Computed values

compound	symmetry	system	method	remark	maximum zone-center phonon frequency (no LO-TO splitting) [cm^-1]	experimental value
tetragonal CaO4Sr	I422	[001] axis strained uniaxially by +1.5%	r2SCAN meta-GGA	without LO-TO splitting	871	-
B2PN	-	sheet, -3% biaxial strain in its plane	MACE-MPA-0 (machine-learned potential)	doubtful: it relaxed to a cell whose proportions differ from the given one's by over 8%; without LO-TO splitting	1048	-
tetragonal GaInTe2	I4/mcm	(001) plane strained biaxially by +2.4%	DFT (PBE)	without LO-TO splitting	209	-
hexagonal MoSSe	P-6m2	+2% biaxial strain in (0001), no Poisson relaxation	PBE+D3(BJ)	without LO-TO splitting	444	MoSSe (Janus 2H-type monolayer, P3m1): highest zone-centre phonon = 444 cm⁻¹ (monolayer, 10 K, Raman)
Sn2TiN2O	I4/mmm	-	SevenNet-l3i5 (machine-learned potential)	without LO-TO splitting	416	-
rhombohedral Cl12Cs4GeZr	R-3m	-	PET-OMat-S (machine-learned potential)	without LO-TO splitting	317	-
hexagonal CCa2Hg2S	P-6	-	PET-OMat-S (machine-learned potential)	without LO-TO splitting	327	-
trigonal Al2NP	P3m1	-	r2SCAN meta-GGA	without LO-TO splitting	660	-
orthorhombic AsGaInSb	Pmm2	(001) plane strained biaxially by +1.2%	PET-MAD-S 1.6 (machine-learned potential)	without LO-TO splitting	221	-
monoclinic O4TiZr	P2/c	-	DFT (PBEsol)	without LO-TO splitting	801	O4TiZr (zirconium titanate, Zr/Ti disordered, Pbcn): highest zone-centre phonon = 790 cm⁻¹ (powder, Raman spectroscopy)
trigonal Ge5Si	P-3m1	(0001) plane strained biaxially by -1%	GFN1-xTB (tight binding)	without LO-TO splitting	326	-
rhombohedral GaInS2	R3m	cell parameters taken from InGaSe2	PET-OMAD-S+D3(BJ) (machine-learned potential)	without LO-TO splitting	300	-
monoclinic CO8Sn3	C2	-	MACE-MPA-0 (machine-learned potential)	without LO-TO splitting	1123	-
Tl2ClI	Amm2	-4.5% uniaxial strain along [100]	DFT (PBEsol)	without LO-TO splitting	115	-
LaSb2As3	P-6m2	-	DFT (PBE)	without LO-TO splitting	169	-
antifluorite Li2Te	-	-	rSCAN	without LO-TO splitting	299	-